MACE-MPA-0 (machine-learned potential) gives ordered In0.5Ga0.5TaO4 (No. 8) a volume of 13.9 Å³ per atom. r²SCAN+rVV10+SOC gives Cd3HfRh8 (P3m1) a volume of 15.9 Å³ per atom. r²SCAN+D3(BJ) gives HfMo2S8 (No. 164) a volume of 25.0 Å³ per atom. PET-MAD-S 1.6 (machine-learned potential) gives In2Ga4AlSb7 (R3m) (+3% biaxial strain in the (11-20) plane) a volume of 32.0 Å³ per atom. PBEsol+D3(BJ) predicts that SnO2 (No. 40) has a volume of 20.5 Å³ per atom. Measurements on SnO2 (P42/mnm) find a volume of 11.91 Å³/atom (diffraction). BEEF-vdW gives C2As2F12N2Te4 (No. 14) (at 4 GPa) a volume of 17.0 Å³ per atom. PBEsol gives CsNa2TaSe3O (No. 8) (at 2 GPa) a volume of 25.8 Å³ per atom. HSE06 gives ordered Cd2Mg0.5Hg0.5BeTe4 (No. 44) a volume of 31.5 Å³ per atom. PBEsol predicts that PbZnSTe (No. 119) has a volume of 25.1 Å³ per atom. PBEsol predicts that Sc2Pt8P (P4/mmm) has a volume of 15.3 Å³ per atom. mBEEF predicts that Pd3In7 (No. 229) has a volume of 21.2 Å³ per atom. SCAN+rVV10 predicts that LiZrIrSi (No. 216) has a volume of 14.5 Å³ per atom. SevenNet-0 (machine-learned potential) predicts that Mg2V2O7 (No. 2) (uniaxial [010] strain of -1%) has a volume of 12.6 Å³ per atom. As measured, unstrained Mg2V2O7 (P-1) has a volume of 12.13 Å³/atom (diffraction). rev-vdW-DF2 gives LiO2I (No. 63) a volume of 15.9 Å³ per atom. GAM gives In3Al4AsBi6 (No. 160) a volume of 36.9 Å³ per atom. HSE06 predicts that LaYO3 (No. 187) (under biaxial strain of +0.8% in the (0001) plane) has a volume of 20.7 Å³ per atom. PBEsol gives YbFe2Ge2 (No. 139) (spin-paired calculation) a volume of 15.4 Å³ per atom. SevenNet-0+D3(BJ) (machine-learned potential) predicts that C7H3ClN2O2 (P-1) (at 1.5 GPa) (remark: doubtful: it relaxed to a cell whose proportions differ from the given one's by over 8%) has a volume of 11.2 Å³ per atom. Measurements on C7H3ClN2O2 (P-1) at ambient pressure find a volume of 12.91 Å³/atom (294 K, diffraction). rVV10 predicts that HfZrPtTe6 (No. 8) has a volume of 30.4 Å³ per atom. TPSS gives BaInO3 (No. 221) a volume of 15.3 Å³ per atom. r²SCAN+D3(BJ) predicts that C7H11NO4 (No. 4) has a volume of 7.8 Å³ per atom. Experimentally, it has a volume of 8.09 Å³/atom (100 K, diffraction). PBEsol gives SrLi2Ni (No. 63) a volume of 21.5 Å³ per atom. WC predicts that ordered Ba0.5Ca0.5ZrO3 (No. 38) has a volume of 14.4 Å³ per atom. LDA gives KZrTe2 (No. 160) a volume of 28.9 Å³ per atom. MACE-MPA-0 (machine-learned potential) predicts that Zr2TiV6Mn3 (No. 71) (uniaxial [001] strain of -0.5%) has a volume of 14.2 Å³ per atom. PBEsol predicts that Cu4SnSb (No. 99) has a volume of 15.6 Å³ per atom. rev-vdW-DF2 gives hexagonal close-packed Ni a volume of 10.7 Å³ per atom. As measured, Ni (Fm-3m) has a volume of 10.94 Å³/atom (diffraction). r2SCAN gives V2Ir (Fd-3m) a volume of 13.1 Å³ per atom. rev-vdW-DF2 gives MoTa2Se3Te3 (No. 156) a volume of 23.9 Å³ per atom. r2SCAN predicts that C54 TiGe2 (uniaxial [100] strain of +3%) has a volume of 16.2 Å³ per atom. In experiments on unstrained TiGe2 (Fddd), the volume is 15.97 Å³/atom (diffraction). rigid-ion Morse (force field) predicts that Ba3ZrTi2O9 (No. 25) (at 3 GPa) (remark: doubtful) has a volume of 13.3 Å³ per atom. WC predicts that Y3Ni2MnAl3 (No. 189) (parallel spins) has a volume of 18.1 Å³ per atom.